crystal, space group, system, method, result, experimental value
Rb₂K₂CdBi₂, #166, +1% biaxial strain in the (10-10) plane, DFT (LDA), computed Eg (direct) 0.325 eV, -
ordered Hg₀.₃₇₅Zn₀.₆₂₅S₀.₇₅Se₀.₂₅, #156, +0.8% biaxial strain in the (0001) plane, DFT-HSE06, computed Eg (direct) 0.776 eV, -
C12H12O4, C2/m, at 4.5 GPa, r²SCAN+D3(BJ), computed Eg (direct) 4.492 eV, -
C₂H₆N₁₀O₂, #2, -, DFT-r2SCAN, computed Eg (direct) 3.757 eV, -
wurtzite gallium monoarsenide, #186, "+3% biaxial strain in the (11-20) plane, other dimensions held", DFT-HSE06, computed Eg (direct) 0.691 eV; hole effective mass mh* harmonically averaged over directions 0.109 m₀; ΔE vs. the undeformed cell 21.04 meV/atom; direction-averaged in-plane stress σip (positive for tension) 4.722 GPa, "unstrained GaAs (phase not stated): hole mass = 0.082 m_e (4 K); unstrained GaAs (sphalerite, F-43m): band gap = 1.42 eV (298 K)"
C₁₄H₁₆N₂Se₆, #2, at 4 GPa, r²SCAN+D3(BJ), computed Eg (direct) 1.149 eV, -
CsH₅P₂O₈, #2, +3% biaxial strain in the (100) plane, PBEsol0, computed Eg (direct) 8.262 eV, -
Cd₂ZnS₂Te, #156, -1.5% uniaxial strain along [1-100], HSE12s, computed Eg (direct) 0.452 eV, -
Pb2SnHf3O9, Cmmm, on the lattice of Pb2SnTi3O9, evGW@r²SCAN, computed Eg (direct) 2.736 eV; median ħω of optical transitions 7.254 eV, -
CaIn2BaCl6, R3, -, r²SCAN0, computed Eg (direct) 5.539 eV, -
GeSb₂SeTe₃, #6, -, DFT-HSE06, computed Eg (direct) 0.580 eV, -
Sr2ZnO2I2, C2/m, -, RS-DDH, computed Eg (direct) 5.194 eV, -
NaBaZnBi, #216, -, LAK, computed Eg (direct) 0.808 eV, -
BaB₂O₃F₂, #157, on the lattice of PbB2O3F2, DFT-HSE06, computed Eg (direct) 9.809 eV; hole effective mass mh* harmonically averaged over directions 1.810 m₀, -
SiO2, Ia-3d, +0.75% biaxial strain in the (111) plane, DD-PBE0, computed Eg (direct) 10.62 eV, "unstrained SiO2 (P42/mnm): optical gap = 8.75 eV (single crystal, 290 K, optical absorption threshold)"
Sr₃SiN₃, #148, -, DFT-HSE06, computed Eg (direct) 0.792 eV, -
AgAuGeO₂, #15, on the lattice of AgAuSnO2, DFT-r2SCAN, computed Eg (direct) 1.768 eV, -
C₇H₅NO₅, #2, -0.8% biaxial strain in the (100) plane, HSE06+D3, computed Eg (direct) 3.642 eV; ΔE vs. the undeformed cell 0.176 meV/atom; direction-averaged in-plane stress σip (positive for tension) -0.176 GPa, -
dilithium metasilicate, #36, +1.2% uniaxial strain along [010], DFT (LDA), computed Eg (direct) 5.565 eV, -
gallium sesquiselenide, #169, +1% biaxial strain in the (10-10) plane, DFT (LDA), computed Eg (direct) 0.751 eV, "unstrained Ga2Se3 (α, sphalerite, F-43m): smallest direct gap = 2.1 eV"
CsKHgPb, #40, -, B1WC, computed Eg (direct) 1.089 eV, -
C₆H₄N₂O, #14, at 0.5 GPa, HSE06+D3, computed Eg (direct) 3.530 eV, -
lutetium(III) fluoride, #221, -, HSE06@PBE, computed Eg (direct) 9.478 eV, -
B4As3N, P-43m, -, DFT (LDA), computed Eg (direct) 0.617 eV, -